Formula; Space group; Case; Functional; Remark; Result; experiment
ordered W₀.₅Mo₀.₅SSe; P3̄m1; Fe replacing W (Fe_W), 1 in every 6 substituted; r2SCAN+D3(BJ); -; ΔE_sub 2.71 eV; -
TaCoW₂; F4̄3m; -; TPSS; not the ground state; "DOS within ~0.4 eV of EF 0.620 states/eV per atom; DOS spin polarization near EF 13.38 %; maximum site-projected spin moment 1.404 μ_B"; -
ordered Mg₀.₅Zn₀.₅O; R3m; (112̄0)-oriented surface, slab thickness = 8.2 Å; SevenNet-l3i5 (machine-learned potential); -; γ_surf 1.08 J/m2; -
InGaAlP₃; P3m1; Sn replacing In (Sn_In), 1 in every 4 substituted; PBEsol; -; "lattice parameter a 3.965 Å; c 9.696 Å; ⟨dNN⟩ (dopant site, 4-fold coordination) 2.524 Å; volume change per atom 0.417 %"; -
Si₄C₃Sn; P3m1; -; rSCAN; -; DOS within ~0.4 eV of EF 0.121 states/eV per atom; -
ordered W₀.₂₅Mo₀.₇₅S₂; Pmm2; In replacing Mo (In_Mo) (site 3 of 3), 1 in every 6 substituted; PET-OMat-S (machine-learned potential); doubtful: it includes the strain energy of another functional's geometry; ΔE_sub 4.86 eV; -
CaCl₂ (calcium chloride); Fm3̄m; (110)-oriented surface, slab thickness = 7.0 Å; HSEsol; -; EA 1.43 eV; -
Ba4ZrTiSn2O12; I4/mmm; -; MACE-MPA-0 (machine-learned potential); -; "shear modulus (VRH average) 83.43 GPa; VRH Young's modulus 208.9 GPa; ω_max(Γ) of the simulation cell 710.0 cm⁻¹; mixing energy relative to Ba₂TiSnO₆ and Ba₂ZrSnO₆ in the P4/mmm structure -1.212 meV atom⁻¹"; -
alpha-lead(II) oxide; -; atomically thin sheet, 5L; LDA; -; calculated Eg 1.46 eV; bulk PbO (α-PbO litharge, tetragonal, P4/nmm): band gap = 1.92 eV
FeNiZnSn; P4mm; (110)-oriented surface, slab thickness = 8.6 Å; WC; -; calculated Eg 0.00 eV; -
ordered In₀.₅Ga₀.₅Se; P3̄m1; -; LDA; doubtful: the gap is so narrow that the bands may be inverted; CBM effective mass 0.06 m₀; -
SrPd₂As₂; P4/nmm; (100)-oriented surface, slab thickness = 6.7 Å; PBE; -; electron work function 4.00 eV; -
CoNi₂Si₆; Immm; Fe replacing Co (Fe_Co), 1 in every 4 substituted; r2SCAN; -; "lattice parameter a 3.776 Å; lattice constant b 5.336 Å; c 11.34 Å; ⟨dNN⟩ (dopant site, 8-fold coordination) 2.291 Å; volume change per atom 0.070 %"; -
InAl5As6; P3m1; neutral Al vacancy (site 3 of 5), 48-atom cell; PBEsol; -; "mean radial shift ⟨Δr⟩ of the defect's first neighbours (negative if inward) -0.138 Å; displacement d_max of the most displaced host atom 0.293 Å"; -
alpha-tin selenide; -; atomically thin sheet, 3L; LDA; -; EA 3.90 eV; SnSe (orthorhombic (GeS-type, Pnma)): electron affinity = 4.03 eV ((100) face, photoemission plus optical absorption)
zinc-blende boron phosphide; -; (110)-oriented surface, slab thickness = 11.3 Å; PBEsol+D3(BJ); -; ionization potential (IP) 5.53 eV; -
VNbO₄; I4₁md; (110)-oriented surface, slab thickness = 7.0 Å; PBEsol; doubtful; γ_surf 1.02 J/m2; -
Ge2CO2; I-4m2; -; PBEsol+D3(BJ); -; calculated direct band gap 1.463 eV; -
TiV₃O₈; P2/m; P replacing O (P_O) (site 3 of 4), P doping level: 12.5%; HSE06; -; "total spin magnetic moment of the cell 4 μ_B; maximum site-projected spin moment 1.404 μ_B"; -
h-scandium nitride; P6₃/mmc; Pb replacing Sc (Pb_Sc), 1 in every 16 substituted; PBEsol; -; "lattice parameter a 3.714 Å; c 4.491 Å; ⟨dNN⟩ (dopant site, 5-fold coordination) 2.324 Å; volume change per atom 2.130 %"; -
Mn₂Fe₃Pt₃Ni₄; Pm; -; PBEsol; -; calculated Eg 0.00 eV; -
rock-salt zirconium nitride; Fm3̄m; -; PBE; -; average volume per atom 12.1 A^3/atom; volume = 11.99 Å³/atom (diffraction)
Pt₃NiSi₄; Cm; -; PET-OMat-S (machine-learned potential); -; E_form -0.62 eV/atom; -
TiP (titanium phosphide); P6₃/mmc; -; PBEsol; -; E_form -1.28 eV/atom; formation enthalpy = -283 kJ/mol (hexagonal, 298 K)
ordered Si₀.₅Sn₀.₅; Pmma; (001)-oriented surface, 18.1 Å thick hydrogen-passivated film; HSE06; -; calculated Eg 0.62 eV; -
In2SeS; R3m; sheet, 1 layer; PBE+D3(BJ); -; calculated Eg 1.72 eV; -
CrMn₂Te₃; P1̄; Bi replacing Cr (Bi_Cr), 1 in every 4 substituted; PBEsol; -; "lattice parameter a 4.036 Å; lattice constant b 6.288 Å; c 10.87 Å; ⟨dNN⟩ (dopant site, 8-fold coordination) 3.098 Å; volume change per atom 7.819 %"; -
orthorhombic TiNiSi; Pnma; -; SevenNet-0 (machine-learned potential); -; E_form -0.88 eV/atom; -
TaNbSe₃; P2₁/m; -; r2SCAN; -; calculated Eg 0.00 eV; -
GaAlNAs; P3m1; (112̄0)-oriented surface, slab thickness = 5.4 Å; PBE; -; ionization potential (IP) 4.97 eV; -
HgZnSeTe; P3m1; -; r2SCAN; -; average volume per atom 28.9 A^3/atom; -
Sb₂Te₃ (antimony telluride); R3̄m; atomically thin sheet, 3L; r2SCAN; -; ionization potential (IP) 4.54 eV; -